crystal	space group	system	theory	atomic volume [Å^3/atom]	observed
ordered Ba₀.₅Sr₀.₅ZrO₃	I4̄2m	-	MACE-MPA-0 (machine-learned potential)	14.9	-
Ga₂NP	R3m	-	PBE+D3(BJ)	15.8	-
CuCo₃	P4/mmm	-	DFT (PBE)	11.3	-
Ba8Sb4OH2	I4/mmm	-2.4% biaxial strain in the (001) plane	DFT (PBEsol)	32.3	-
AlInB2Sb4	P-4m2	+1% biaxial strain in the (110) plane	PET-OMat-S (machine-learned potential)	25.5	-
zinc metastannate	R3c	-	PET-OMAD-S (machine-learned potential)	11.3	-
nickel(II) sulfide	Fm3̄m	under biaxial strain of +0.5% in the (001) plane	DFT (PBEsol)	12.7	unstrained NiS (R3m): volume 14.02 Å³/atom (diffraction)
YScAl₂O₆	P3̄m1	-	DFT (LDA)	10.7	-
Ir2GaSb	P-6m2	-	DFT (PBE)	18.3	-
HfZr₂SnTe₈	Cm	-	PBE+D3(BJ)	29.4	-
K₂Fe₂ZnO₄	C2/c	-	PBE+U	15.7	-
Mg₃Hg₃S₅Se	P3m1	-	PET-OMAD-S (machine-learned potential)	19.4	-
ordered MgSe₀.₂Te₀.₈	I4̄	-	PET-OMat-S+D3(BJ) (machine-learned potential)	31.4	-
ordered ScAl₀.₅Ga₀.₅O₃	R3	under biaxial strain of -1.2% in the (0001) plane	DFT (PBE)	10.4	-
ordered Sc₀.₂₅Ga₀.₅Al₀.₂₅N	P4mm	-	DFT (PBE)	10.0	-
LaYAl₂O₆	I4̄2m	uniaxial strain ε = -2.4% along [100]	PET-MAD-S 1.6 (machine-learned potential)	10.3	-